CaMoS2Cl in I-4m2; PET-OMat-S (machine-learned potential); formation energy -1.13 eV atom⁻¹
TiMo2SnS8 in No. 12, +2.25% uniaxial deformation along [100], cell otherwise fixed; PBE; density of electronic states g(E) within roughly 0.4 eV on either side of the Fermi level 0.479 states/eV per atom
LiAgNb2O6 in R3, +2.4% biaxial strain in the (0001) plane; PBE; E_strain 11.52 meV per atom; average in-plane normal stress (+ tensile, − compressive) 6.164 GPa
ordered Hf0.5Ti0.5S2 in No. 164, +2% biaxial (0001) strain at constant perpendicular cell length; rev-vdW-DF2; E_strain 8.033 meV per atom; average in-plane normal stress (+ tensile, − compressive) 3.202 GPa
wurtzite CuCl, (0001) plane strained biaxially by -1%; SevenNet-l3i5 (machine-learned potential) (remark: without LO-TO splitting); highest Γ-point phonon frequency 238 cm⁻¹ [experiment: unstrained CuCl (F-43m): highest zone-centre phonon 173 cm⁻¹ (single crystal, 80 K, Raman)]
Ni2Ag3Cu11 in P3m1; LDA; average volume per atom 11.9 Å3/atom
SnGe6Pb in Pm; PBE; formation energy 0.11 eV atom⁻¹
Gd4NiGa6Si6 in No. 229; PBE+U; formation energy -0.39 eV atom⁻¹
RhPtAl2 in No. 123; PBE; elastic constant C44 89.58 GPa; Drude plasma energy ħω_p averaged over directions 6.282 eV; bare in-plane plasma frequency ωp,ab 7.067 eV; c-axis Drude plasma frequency 4.302 eV; orientationally averaged ρλ figure of merit 9.832 10⁻¹⁶ Ω m²; (ρλ)_ab 7.589 10⁻¹⁶ Ω m²
SbNbCl8 in No. 12; vdW-DF-cx; density of electronic states g(E) within roughly 0.2 eV on either side of the Fermi level 0.183 states/eV per atom
rock-salt AgCl in Fm-3m, +3% biaxial strain in the (110) plane; PBE; average volume per atom 22.4 Å3/atom [experiment: unstrained AgCl (Fm-3m): volume 21.33 Å³/atom (diffraction)]
B4AlNAs4 in No. 160, keeping the B4AlNP4 lattice; PBEsol; calculated energy gap 0.40 eV
InGaSSe in No. 156, (0001) plane strained biaxially by +1.2%; LDA; calculated energy gap 0.26 eV
RhSi in No. 14, -3.6% uniaxial deformation along [001], cell otherwise fixed; PBEsol (remark: doubtful: the average over energy may be far from the value at the Fermi level itself, and can even change the other way); density of electronic states g(E) within roughly 0.2 eV on either side of the Fermi level 0.074 states/eV per atom
VNb2TaS8 in Cmmm; PBE; mass per unit volume 4.678 g/cm^3; average nearest-neighbor distance ⟨dNN⟩ 2.396 Å; a 8.424 Å; b-axis length 8.439 Å; unit-cell edge length c 6.734 Å; mean bond length between the S site and its 3 nearest neighbours 2.437 Å
Ga4TeSe2S, 2D sheet; WC; electron effective mass m* 0.19 m0
Ba2TiVO6 in P4/mmm; PBEsol; average volume per atom 12.3 Å3/atom
HfTa2C3 in No. 164, -1% [1-100] uniaxial strain; LDA; calculated energy gap 0.00 eV
Tl3Ga3Se2STe3, sheet; PBEsol (remark: doubtful); electron work function 4.64 eV
ZrNb2V3N6 in No. 156, +2% [0001] uniaxial strain; LAK; density of electronic states g(E) within roughly 0.4 eV on either side of the Fermi level 0.341 states/eV per atom
bcc In; r²SCAN; average volume per atom 26.3 Å3/atom [experiment: In (I4/mmm): volume 26.02 Å³/atom (diffraction)]
LaSb in No. 225, keeping the YSb lattice; PBEsol; density of electronic states g(E) within roughly 0.2 eV on either side of the Fermi level 0.195 states/eV per atom; average vF 4.913 10⁵ m/s
WO3 in Pm-3m, +1.5% biaxial strain in the (001) plane, other dimensions held; HSE06@PBE; calculated lowest direct bandgap 3.137 eV [experiment: unstrained WO3 (P21/c): smallest direct gap 3.5 eV (direct optical gap, photoelectrochemical)]
ordered AlP0.5As0.5 in No. 156, (0001) plane strained biaxially by +2%; LDA; static dielectric constant ε0 11.2
Bi2AuCuS4 in Pm, +0.75% biaxial strain in the (001) plane; PBEsol; E_strain 0.767 meV per atom; average in-plane normal stress (+ tensile, − compressive) 0.787 GPa
ZrTa6C7 in No. 166, (0001) plane strained biaxially by +1.5%; PET-OMat-S (machine-learned potential); E_strain 8.332 meV per atom; average in-plane normal stress (+ tensile, − compressive) 7.714 GPa
cubic PbTiO3; HSE06; calculated lowest direct bandgap 2.772 eV
cubic Laves phase LaAl2; vdW-DF-cx; density of electronic states g(E) within roughly 0.2 eV on either side of the Fermi level 0.649 states/eV per atom
GaAlNP in Cm; r²SCAN; a 13.00 Å; b-axis length 3.500 Å; unit-cell edge length c 8.268 Å; mass per unit volume 3.899 g/cm^3; average nearest-neighbor distance ⟨dNN⟩ 2.054 Å; lattice angle β of the conventional cell 105.8 deg
vacancy-ordered double perovskite K2TiCl6 in No. 225, +0.8% [110] uniaxial strain; PBEsol; average volume per atom 25.6 Å3/atom [experiment: unstrained K2TiCl6 (Fm-3m): volume 26.08 Å³/atom (diffraction)]
La4N3F3 in P2/m; PBE; mh* (harmonic average over directions) 1.606 m0
HfZrIrP in Pm; MACE-MPA-0 (machine-learned potential); softest optical mode frequency at q = 0 (negative if unstable) 77.60 cm⁻¹